First-principles data

formula, space group, case, functional, remark, result, lab value
BaCaZr2O6, Pm, -, SevenNet-l3i5 (machine-learned potential), -, energy of formation -3.17 eV per atom, -
Nb3HfO8, "Immm, orthorhombic", -, DFT (r2SCAN), -, energy of formation -3.02 eV per atom, -
AgMo, "Pm-3m, cubic", -, DFT (PBE), doubtful: the cell is unstable against strain in DFT, elastic constant C11 60.26 GPa; elastic constant C12 228.7 GPa; elastic constant C44 114.7 GPa, -
PbSrF4, "R-3m, rhombohedral", "(0001) biaxial strain, ε_∥ = +2%, ε_⊥ = 0", DFT (PBE), -, "energy relative to the unstrained cell 4.872 meV/atom; mean in-plane stress, positive in tension 2.655 GPa", -
lithium thiogallate, "Pmn2_1, orthorhombic", -, PBE0@PBE, -, theoretical band gap 3.33 eV, "LiGaS2 (Pna21): optical gap = 4.02 eV (at 80 K, from a Tauc plot of absorption, on a single crystal)"
Zr2As3PS12, Pm, +1.5% shear strain between [001] and [010], DFT (PBE), doubtful, static permittivity 12.5, -
ScGe2SbS5, -, two-dimensional crystal, DFT (PBE), doubtful, ionization potential 6.42 eV, -
ordered Hf0.5Zr0.5Cl4, "P-1, triclinic", "(100) biaxial strain, ε_∥ = -3.6%, ε_⊥ = 0", PBE+D3(BJ), -, "energy relative to the unstrained cell 9.162 meV/atom; mean in-plane stress, positive in tension -1.462 GPa", -
2H delafossite copper indium oxide, -, -1.6% biaxial strain parallel to (11-20), PET-MAD-S 1.6+D3(BJ) (machine-learned potential), -, volume 13.3 Å³ per atom, unstrained CuInO2 (R-3m): volume = 13.60 Å³/atom (diffraction)
BaSc2ZrO6, P4/mmm, -, DFT (PBEsol), -, density 5.427 g/cm³; mean distance to the nearest neighbour 2.131 Å; lattice constant a 3.953 Å; lattice constant c 8.115 Å; mean distance from the Sc site to its 6 nearest neighbours 2.016 Å, -
cesium silver indium chloride, "P4/mmm, tetragonal", -, DFT (PBEsol), -, density of states within about 0.2 eV of the Fermi level 0.106 states/eV per atom, -
BiLa4Sb3, "Pm-3m, cubic", -1.5% uniaxial strain parallel to [001], PBE+D3(BJ), -, "energy relative to the unstrained cell 3.227 meV/atom; uniaxial stress, positive in tension -2.204 GPa", -